DFT results

hexagonal WC2 (tungsten carbide) in No. 194 by DFT (PBEsol) => atomic volume 9.2 Å³ per atom
cubic W-Co compound WCo in No. 221 by PET-OMat-S (machine-learned potential) => atomic volume 13.6 Å³ per atom
rhombohedral InGaO3 (indium gallium oxide) in No. 161, (11-20) in-plane biaxial strain of +3% by PW91 => atomic volume 12.1 Å³ per atom [expt.: unstrained InGaO3 (P63/mmc): volume = 11.42 Å³/atom (diffraction)]
cubic antiperovskite Ca3PbO by MACE-MPA-0 (machine-learned potential) => isotropic shear modulus μ (Hill approximation) 40.10 GPa, Hill Young's modulus E_H 96.24 GPa, single-crystal elastic constant C11 94.77 GPa, single-crystal elastic constant C12 32.85 GPa, single-crystal elastic constant C44 47.67 GPa, Hill-averaged Poisson ratio 0.200
orthorhombic Rb2Ni3S4 (rubidium nickel sulfide) in No. 69, uniaxial [010] strain of -2.25% by hybrid DFT (HSE06) => calculated band gap 2.23 eV
rhombohedral Ga3Al2N3Sb2 in No. 160 by PET-OMat-S (machine-learned potential) => atomic volume 17.3 Å³ per atom
trigonal Y3ScIn4Ga4N12 in No. 156 by DFT (PBEsol) => lowest optical-branch frequency at the BZ center (negative for an imaginary mode) 85.10 cm-1
Ge7Si3 in R3m by DFT (PBEsol) => atomic volume 22.1 Å³ per atom
CuAu-ordered In0.5Ga0.5Sb by SevenNet-l3i5 (machine-learned potential) => isotropic shear modulus μ (Hill approximation) 14.84 GPa, Hill Young's modulus E_H 38.64 GPa, total-energy difference E − E_P3m1 -9.42 meV per atom, Hill-averaged Poisson ratio 0.302, Vickers hardness predicted by an empirical model 2.241 GPa, polycrystalline longitudinal elastic wave velocity v_l 3.121 km s⁻¹
rhombohedral Co3PdSi4 (cobalt palladium silicide) in No. 146 by SevenNet-l3i5 (machine-learned potential) => isotropic shear modulus μ (Hill approximation) 50.83 GPa, Hill Young's modulus E_H 141.4 GPa, single-crystal elastic constant C11 295.5 GPa, single-crystal elastic constant C12 175.6 GPa, single-crystal elastic constant C13 180.0 GPa, single-crystal elastic constant C33 284.6 GPa
PbGe in P63/mmc by PW91 => near-Fermi-level density of states (DOS, window half-width ≈ 0.2 eV) 0.575 states/eV per atom, ⟨v_F⟩ 9.702 10⁵ m/s, total-energy difference E − E_I-4m2 7.82 meV per atom
tetragonal TaTiC2 (tantalum titanium carbide) in No. 123 by PET-OMat-S (machine-learned potential) => single-crystal elastic constant C44 158.4 GPa, Hill-averaged Poisson ratio 0.228, polycrystalline longitudinal elastic wave velocity v_l 7.370 km s⁻¹, aggregate shear-wave velocity V_S 4.377 km s⁻¹, Debye temperature derived from elastic moduli 653.8 K
trigonal YScGaN3 (yttrium scandium gallium nitride) in No. 156, (0001) in-plane biaxial strain of -3.6% by hybrid DFT (HSE06) => calculated band gap 1.65 eV
W2MoS5Se, 2D slab by HSE06@PBE (remark: doubtful) => E_vac − E_CBM 3.73 eV
orthorhombic AgNiSb (silver nickel antimonide) in No. 33 by DFT (PBE) => enthalpy of formation 0.04 eV per atom
ZrMoN2 in R-3m, -1.5% biaxial strain in the (0001) plane by DFT (PBEsol) => atomic volume 10.6 Å³ per atom
1T-SnSSe by GW (G₀W₀@PBE) => calculated band gap 1.39 eV [expt.: SnSSe (alloy, P-3m1): band gap = 1.59 eV (nanostructure, diffuse reflectance)]
cubic Ba2TiSnO6 (barium titanium tin oxide) in No. 225 by DFT (PBEsol) => lowest optical-branch frequency at the BZ center (negative for an imaginary mode) 120.0 cm-1, mean electronic dielectric constant ε_∞ 5.313, long-wavelength refractive index n_∞ averaged over polarisation directions 2.305, birefringence (n_e − n_o) 0.000
WMoIrPt in Pmm2, +2% uniaxial strain along [001] by MACE-MPA-0 (machine-learned potential) => strain energy E_s 8.388 meV per atom, uniaxial stress σ (positive in tension) 8.677 GPa
Tl2As2SnS6 in P-3, +2.4% biaxial strain in the (0001) plane, other dimensions held by DFT (LDA) => electron effective mass 0.53 m_e
rhombohedral ordered In1.5Al0.5O3 in No. 146 by DFT (PBE) => calculated minimum direct energy gap 1.869 eV
ZrSnS3Se in P3m1, +1.5% biaxial strain in the (0001) plane by r2SCAN+D3(BJ) => hole effective mass (harmonic mean over directions) 0.359 m_e, strain energy E_s 4.908 meV per atom, avg. in-plane stress (+ = tension) 2.208 GPa
cubic MnCoNiGe (manganese cobalt nickel germanide) in No. 216 by revTPSS => total magnetic moment per atom 1.27 μB/atom [expt.: MnCoNiGe (alloy, Fm-3m): saturation moment per atom = 1.025 μB (5 K, magnetisation isotherm to 50 kOe)]
rhombohedral RbCd2BO3F2 in No. 155 by mBJ => electron effective mass 0.77 m_e
beta-SiC, uniaxial [001] strain of -0.5% by DFT (LDA) (remark: doubtful: the result may have an error that comes from the set-up or the analysis) => electron effective mass 0.30 m_e [expt.: unstrained SiC (zincblende, F-43m): electron mass = 0.31 m_e]
monoclinic FeTaTe4 (iron tantalum telluride) in No. 10 by DFT (LDA) => total magnetic moment per atom 0.11 μB/atom
tetragonal ordered Ba0.5Ca0.5TiO3 in No. 123, ordered, space group P4/mmm, 33% unlike pairs by DFT (r2SCAN) => configurational energy (Fm-3m ordering taken as zero) -18.55 meV per atom
InSbTe3, sheet, +0.8% biaxial strain in its plane by PBE+D3(BJ) (remark: doubtful) => ionisation energy 5.24 eV
trigonal Co-Ag-Cu-Al compound CoAgCu2Al6 in No. 156 by DFT (PBEsol) => a-axis lattice constant 4.138 Å, c 10.02 Å, density ρ 5.095 g/cc, mean NN distance 2.422 Å, shortest bond length from Al to its first coordination sphere 2.348 Å, longest Al bond length in the first coordination shell 3.072 Å
hexagonal Sc2YAlO6 (scandium yttrium aluminum oxide) in No. 187 by SevenNet-l3i5 (machine-learned potential) => enthalpy of formation -3.20 eV per atom
Ti3Nb2WN6 in Cmmm by PET-OMat-S (machine-learned potential) => atomic volume 10.3 Å³ per atom
monoclinic ordered W0.5Mo0.5O3 in No. 4 by DFT (PBE) => hole effective mass (harmonic mean over directions) 1.707 m_e